Simulation summary

We ran DFT (LDA) on Ti2CoZn [P4/mmm] (remark: doubtful: it includes the strain energy of another functional's geometry) and found that its ΔHf is -0.3 eV atom⁻¹.
We ran DFT-HSE06 on Pb3Zn2CdS3Se3 [Cm] and found that its ΔHf is -0.6 eV atom⁻¹.
We ran DFT-r2SCAN on triclinic NbZnLaBaO₆ [#1] (remark: doubtful: it includes the strain energy of another functional's geometry) and found that its ΔHf is -3.0 eV atom⁻¹.
We ran DFT-HSE06 on tetragonal SnScO [#129] (remark: doubtful: it includes the strain energy of another functional's geometry) and found that its ΔHf is -2.1 eV atom⁻¹.
We ran DFT-HSE06 on tetragonal SbSeO [#139] (remark: doubtful: it includes the strain energy of another functional's geometry) and found that its ΔHf is -0.6 eV atom⁻¹.
When monoclinic Ti₂ZrGeO₈ [#8] is calculated with rSCAN (remark: doubtful: it includes the strain energy of another functional's geometry), the ΔHf is -3.0 eV atom⁻¹.
We ran PET-OMat-S (machine-learned potential) on orthorhombic LiGe₆ [#63] and found that its ΔHf is 0.0 eV atom⁻¹.
We ran PET-OMAD-S (machine-learned potential) on monoclinic Ga₄In₃AlN₆Sb₂ [#6] and found that its ΔHf is -0.2 eV atom⁻¹.
When orthorhombic GaPd₂Pt [#69] is calculated with DFT-r2SCAN, the ΔHf is -0.5 eV atom⁻¹.
We ran DFT-PBEsol on rhombohedral Mo₃Cr₃Ge₂ [#155] and found that its ΔHf is -0.1 eV atom⁻¹.
When Nb2Co5NiAl4 [I4/mmm] is calculated with DFT-HSE06, the ΔHf is -0.3 eV atom⁻¹.
We ran DFT (LDA) on CsCl-type HfNi (remark: doubtful: it includes the strain energy of another functional's geometry) and found that its ΔHf is -0.4 eV atom⁻¹. In the lab, HfNi (Cmcm) shows a formation enthalpy of -96.7 kJ/mol (by direct synthesis calorimetry).
When orthorhombic Co₂BC₃ [#69] is calculated with DFT (LDA) (remark: doubtful: it includes the strain energy of another functional's geometry), the ΔHf is 0.3 eV atom⁻¹.
We ran PET-MAD-S 1.6 (machine-learned potential) on Al2SbAsS6Se2 [P1] and found that its ΔHf is -0.5 eV atom⁻¹.
We ran DFT-PBEsol on PbGeSi [P-3m1] and found that its ΔHf is 0.2 eV atom⁻¹.
We ran DFT-r2SCAN on trigonal In₅CuPd₄ [#156] and found that its ΔHf is -0.3 eV atom⁻¹.
We ran DFT-PBEsol on tiemannite (HgSe) and found that its ΔHf is -0.2 eV atom⁻¹. As measured, it has a formation enthalpy of -58.6 kJ/mol (sphalerite).
We ran DFT-PBEsol on orthorhombic Cd₄BeSe₃Te₂ [#44] and found that its ΔHf is -0.5 eV atom⁻¹.
When Cu3NbSe3Te [R3m] is calculated with PET-OMat-S+D3(BJ) (machine-learned potential), the ΔHf is -0.4 eV atom⁻¹.
We ran DFT-PBEsol on orthorhombic ZnHg₂MgTe₄ [#25] and found that its ΔHf is -0.4 eV atom⁻¹.
We ran SevenNet-l3i5+D3(BJ) (machine-learned potential) on monoclinic C₆H₉BF₃NO [#14] and found that its ΔHf is -0.8 eV atom⁻¹.
When hexagonal AlPdLa [#187] is calculated with rSCAN, the ΔHf is -0.8 eV atom⁻¹.
When orthorhombic CoRu₅ [#47] is calculated with DFT-PBEsol, the ΔHf is 0.1 eV atom⁻¹.
We ran DFT-PBEsol on tetragonal InLa₅Se₄ [#87] and found that its ΔHf is -1.7 eV atom⁻¹.